Calculated properties

- FeMo3 (Pm-3n, no. 223), at the lattice parameters of V3Fe: HSE06 calculated band gap 0.00 eV
- AgMnS4Ti (Imma, no. 74): PBEsol magnetic moment per atom 0.00 Bohr magnetons per atom
- AlNi4Zr5 (P4/m, no. 83), under uniaxial strain of +0.8% in the [110] direction: r2SCAN DOS within ~0.2 eV of E_F 0.615 states/eV per atom, E(ε) − E(0) 0.416 meV/atom, uniaxial tensile stress (negative in compression) 1.105 GPa
- Fe5Co2Pt (R3m): EAM (force field) elastic stiffness coefficient c44 70.77 GPa, Hill-averaged Poisson ratio 0.331, aggregate compressional wave velocity V_P 5.551 km s⁻¹, v_t (polycrystal) 2.793 km s⁻¹, elastic Debye temperature θ_D 413.3 K
- BiN6Nb2 (C2/m, no. 12): MACE-MPA-0 (machine-learned potential) (remark: doubtful: it relaxed to a cell whose proportions differ from the given one's by over 8%; without LO-TO splitting) top zone-centre optical mode 650 cm-1
- C18H8N4O2 (C2/m, no. 12), pressurized to 2 GPa: vdW-DF3-opt2 (remark: doubtful) electron effective mass 1.20 m₀
- Ru5Si4W (P4/mmm, no. 123): SevenNet-0 (machine-learned potential) (remark: without LO-TO splitting) top zone-centre optical mode 336 cm-1
- S3Se2TeZr3 (P3m1, no. 156), -1.6% equibiaxial strain in (0001): HSE06+D3(BJ) calculated band gap 0.00 eV
- Lu4FeMg3 (P4/mmm), on the lattice of Lu4FeZn3: PET-OMat-S (machine-learned potential) G_Hill 31.90 GPa, Young's modulus (Voigt–Reuss–Hill average) 85.18 GPa, elastic stiffness coefficient c11 119.1 GPa, elastic stiffness coefficient c12 65.74 GPa, elastic stiffness coefficient c13 76.33 GPa, elastic stiffness coefficient c33 100.2 GPa
- Cl3OP (Pmn21, no. 31), pressurized to 1.5 GPa: HSE06+D3 longest P–X distance (X = first-shell neighbor) 1.452 Å, volume strain ε_V -16.21 %
- Fe13Ge3 (Pm-3m, no. 221), +3% [111] uniaxial strain, lateral dimensions fixed: HSE12s magnetic moment per atom 2.37 Bohr magnetons per atom
- Cu4MnS5 (I-4, no. 82): MACE-MPA-0 (machine-learned potential) formation energy from the elements -0.33 eV atom⁻¹
- PdAu6In (I4/mmm): PBEsol (remark: without LO-TO splitting) top zone-centre optical mode 158 cm-1
- Li2TiF6 (P42/mnm): SOGGA calculated E_g (direct) 4.558 eV
- Co4NaO8Y (F-43m, no. 216), -2% equibiaxial strain in (001): PET-OMat-S (machine-learned potential) V/N 10.6 Å^3/atom
- Al3Pt2Rh (P4/mmm, no. 123): PET-OMAD-S (machine-learned potential) G_Hill 47.37 GPa, Young's modulus (Voigt–Reuss–Hill average) 131.2 GPa, elastic stiffness coefficient c11 214.7 GPa, elastic stiffness coefficient c12 185.2 GPa, elastic stiffness coefficient c13 171.1 GPa, elastic stiffness coefficient c33 218.1 GPa
- Al3NiRh (P3m1, no. 156): LDA DOS within ~0.2 eV of E_F 0.387 states/eV per atom
- Fe2GaGeNi12 (I4/mmm, no. 139): r2SCAN DOS within ~0.4 eV of E_F 0.559 states/eV per atom, spin polarisation of the electronic states near the Fermi level -48.21 %, largest atomic spin magnetic moment 3.163 Bohr magnetons
- BGa2InP4 (P-42m, no. 111): PET-OMat-S (machine-learned potential) formation energy from the elements -0.19 eV atom⁻¹
- Ag6Ge2O7 (P21, no. 4), under uniaxial strain of +1% in the [001] direction: r2SCAN V/N 14.6 Å^3/atom; vs experiment: unstrained Ag6Ge2O7 (P21): volume 14.50 Å³/atom (diffraction)
- C3H6CrN2O6 (P21/m, no. 11): r2SCAN+rVV10 (remark: doubtful) hole effective mass (harmonic mean over directions) 5.293 m₀
- Cd2CoHgTe4 (Pmm2, no. 25): PBEsol+DMFT highest long-lived on-site d-electron moment in the paramagnetic (PM) phase 2.861 Bohr magnetons, highest instantaneous on-site magnetic moment of the d electrons 2.896 Bohr magnetons
- Co5MgZr4 (P4/mmm, no. 123): MS1 calculated band gap 0.00 eV
- Hg2MgTe6Zn3 (C2, no. 5): PBEsol formation energy from the elements -0.36 eV atom⁻¹